Calculated properties

Formula	Symmetry	Case	expt.	Method	Result
MgCd intermetallic	No. 221	-	-	r²SCAN	crystallographic density D_x 5.428 g/cm^3; mean nearest-neighbour (NN) spacing 3.006 angstrom; a-axis lattice constant 3.471 angstrom; mean Mg-site bond distance (CN = 8) 3.006 angstrom
Pb2HfTiO6	P4mm	-	-	GGA-PBEsol	crystallographic density D_x 9.171 g/cm^3; mean nearest-neighbour (NN) spacing 2.042 angstrom; a-axis lattice constant 5.632 angstrom; length of lattice vector c 4.205 angstrom; minimum distance from Pb to any other atom 2.530 angstrom
rock-salt SnTe	Fm-3m	+2% biaxial strain in the (001) plane	unstrained SnTe (cubic, Fm-3m): density = 6.45 g/cm³	GGA-PBEsol	crystallographic density D_x 6.324 g/cm^3; mean nearest-neighbour (NN) spacing 3.143 angstrom; minimum first-shell coordination distance d_min of Sn 3.143 angstrom; distance from Sn to its farthest first-shell neighbor 3.208 angstrom; strain component in the direction normal to (001) -0.067 %
CO4Si	No. 82	-	-	GGA-PBE	crystallographic density D_x 2.659 g/cm^3; mean nearest-neighbour (NN) spacing 1.436 angstrom; a-axis lattice constant 4.435 angstrom; length of lattice vector c 6.609 angstrom; mean C-site bond distance (CN = 4) 1.395 angstrom
niobium tantalum silicide NbTaSi4	No. 22	-	-	DFT-LDA	crystallographic density D_x 7.548 g/cm^3; mean nearest-neighbour (NN) spacing 2.530 angstrom; a-axis lattice constant 4.739 angstrom; lattice parameter b 8.332 angstrom; length of lattice vector c 8.608 angstrom; mean Nb-site bond distance (CN = 14) 2.840 angstrom
Ba2YTaO6	Fm-3m	-	a = 8.42 Å (laboratory powder X-ray diffraction)	GGA-PBEsol	crystallographic density D_x 7.098 g/cm^3; mean nearest-neighbour (NN) spacing 2.215 angstrom; a-axis lattice constant 8.431 angstrom; mean Y-site bond distance (CN = 6) 2.221 angstrom
lithium copper antimonide Li2CuSb	No. 216	-	-	GGA-PBEsol	crystallographic density D_x 5.405 g/cm^3; mean nearest-neighbour (NN) spacing 2.709 angstrom; a-axis lattice constant 6.255 angstrom; mean Cu-site bond distance (CN = 8) 2.709 angstrom
GeBiGaSe4	I-4m2	-	-	GGA-PBE	crystallographic density D_x 6.215 g/cm^3; mean nearest-neighbour (NN) spacing 2.741 angstrom; a-axis lattice constant 5.720 angstrom; length of lattice vector c 10.90 angstrom; mean first-shell distance ⟨R⟩ for the Se site 2.834 angstrom